Computed values

- aluminum vanadate (AlVO₄) [P2/c, #13]: r²SCAN+U calculated band-gap energy 3.99 eV
- TaON [Pmn21]: DFT-HSE06 calculated direct band gap 2.44 eV; vs expt.: TaON (C2/m): smallest direct gap 2.59 eV (powder, optical)
- KLaP₂Se₆ [P2₁/c, #14]: r²SCAN+rVV10 net magnetic moment μ 0.00 μB per atom
- hafnium dichloride (HfCl₂) [P6₃/mmc, #194]: r²SCAN+rVV10 net magnetic moment μ 0.00 μB per atom
- lithium barium hydride (LiBaH₃) [Pm3̄m, #221], temperature: 300: Boltzmann equation in PET-MAD, on a structure that the potential relaxed and DFT didn't relative coherence contribution to the lattice thermal conductivity at room temperature (BTE, machine-learned potential) 3.00 %, proportion of heat-carrying phonon scattering due to 4-phonon interactions at room temperature (Peierls-Boltzmann equation, machine-learning force field) 25.0 %, κ-weighted median phonon MFP (MLIP, BTE, 300 K) 111.3 nm, MLIP lattice thermal conductivity in the a direction at room temperature from the phonon BTE 6.81 W/m·K, κph,b (300 K, MLIP + BTE) 6.81 W/m·K, κL along c at room temperature (MLIP-BTE) 6.81 W/m·K
- sulvanite-type Cu3TaS4 [P-43m]: DFT-r2SCAN volume 20.7 Å3/atom
- Y4NbN5 [C2/m], (31-2) surface: DFT-r2SCAN vacuum work function 1.79 eV
- HfNb₄Mo [P3̄m1, #164], spin-orbit: if heavy: Eliashberg theory (on r²SCAN's linear response, with PBEsol's spin-orbit correction) intrinsic coherence length ξ0 17 nm, spread of the SC gap Δ(k) over the FS (r2SCAN, incl. any SOC correction) 24 %, electron–phonon coupling constant times mean square phonon energy (r2SCAN, including any spin–orbit correction) 308 meV²
- Ga₄Ge₃SiSe₄ [P3̄m1, #164]: r²SCAN+D4 calculated Kane energy EP of the lowest direct interband transition 2.99 eV
- CePd₆O₈ [Fm3̄m, #225]: DFT-r2SCAN bulk elastic modulus 157 GPa
- Zr₂TiGeO₈ [I4̄, #82], (100) slab: r²SCAN+rVV10 surface energy 1.69 J m-2
- K₂Ge₂O₃ [I2₁3, #199], carriers: both: PBEsol, with the gap widened to HSE06's ε∞ (scissor-corrected to the HSE06 gap) 4.0, static permittivity εs (HSE06-corrected band gap) 8.9